Computed values

With SOGGA11, we obtain for ordered ZrVAl0.75Ga0.25 (space group Amm2) a density of electronic states g(E) within roughly 0.4 eV on either side of the Fermi level of 1.114 states/eV per atom. With r2SCAN, we obtain for BeHF (space group I212121) (ε_biax = -3% in the (100) plane, all other strains zero) a static dielectric constant of 3.6. Calculations on CoNi3 (space group R-3m) with MACE-MPA-0 (machine-learned potential) yield a bulk modulus B of 214 GPa. Measurements on NaNO2 (Imm2) find a formation enthalpy of -359.4 kJ/mol, or -0.9312 eV/atom (298 K). With PBEsol, we obtain for NaNO2 (space group Imm2) a ΔEf of -0.96 eV per atom. Calculations on SrSn5Te6 (space group C2/m) with HSE06 yield a calculated minimum direct band gap of 0.710 eV and a harmonic mean of the directional hole effective masses of 0.119 mₑ. In experiments on unstrained GaN (F-43m), the highest zone-centre phonon is 552 cm⁻¹. With r2SCAN, we obtain for rocksalt GaN ((111)-plane biaxial strain: -1%) (remark: without LO-TO splitting) a highest optical phonon frequency at Γ of 277 cm⁻¹. With HISS, we obtain for GaBiO4 (space group Cmmm) a volume per atom of 11.3 Å³/atom. Calculations on ZnPbBiSb (space group Cc) with PBEsol yield a density of electronic states g(E) within roughly 0.4 eV on either side of the Fermi level of 0.241 states/eV per atom, a VRH shear modulus G of 14.89 GPa, an aggregate Young's modulus Y (VRH) of 39.53 GPa, a max. Γ phonon freq. (computed cell) of 201.7 cm⁻¹, a ν_VRH of 0.327 and a longitudinal wave velocity of the polycrystalline aggregate of 2.796 km/s. Calculations on TiTaSb (space group I4/mmm) (shear strain of +5.4% between the [001] and [110] directions) with LDA yield a density of electronic states g(E) within roughly 0.2 eV on either side of the Fermi level of 0.616 states/eV per atom, a total energy per atom referenced to zero strain of 5.759 meV atom⁻¹ and a stress in shear of 1.858 GPa. Calculations on SrGe2S3 (space group P-3m1) with LDA yield a C13 of 52.62 GPa, a C33 of 114.6 GPa, a C44 of 63.96 GPa, a ν_VRH of 0.242, a longitudinal wave velocity of the polycrystalline aggregate of 5.469 km/s and a S-wave velocity of the polycrystalline material of 3.189 km/s. Calculations on HgTa2O6 (space group Imm2) with PBEsol yield a volume per atom of 13.0 Å³/atom. Calculations on CaRu2GeAs (space group I4mm) ((100)-plane biaxial strain: -0.5%) with r²SCAN+SOC yield a volume per atom of 17.9 Å³/atom. Calculations on Ba2Ca2SiGeS8 (space group Pm) with PET-MAD-S 1.6 (machine-learned potential) yield a volume per atom of 25.3 Å³/atom. With HSE06, we obtain for BaCoAsO6 (space group P312) (at the lattice parameters of BaRhAsO6) a magnetic moment per atom of 0.22 μB per atom. With PBEsol, we obtain for Mg5HgO6 (space group P4/mmm) a ΔEf of -2.28 eV per atom. Calculations on SrZn3Si (space group I4mm) with PBEsol (remark: doubtful) yield a density of electronic states g(E) within roughly 0.2 eV on either side of the Fermi level of 0.303 states/eV per atom.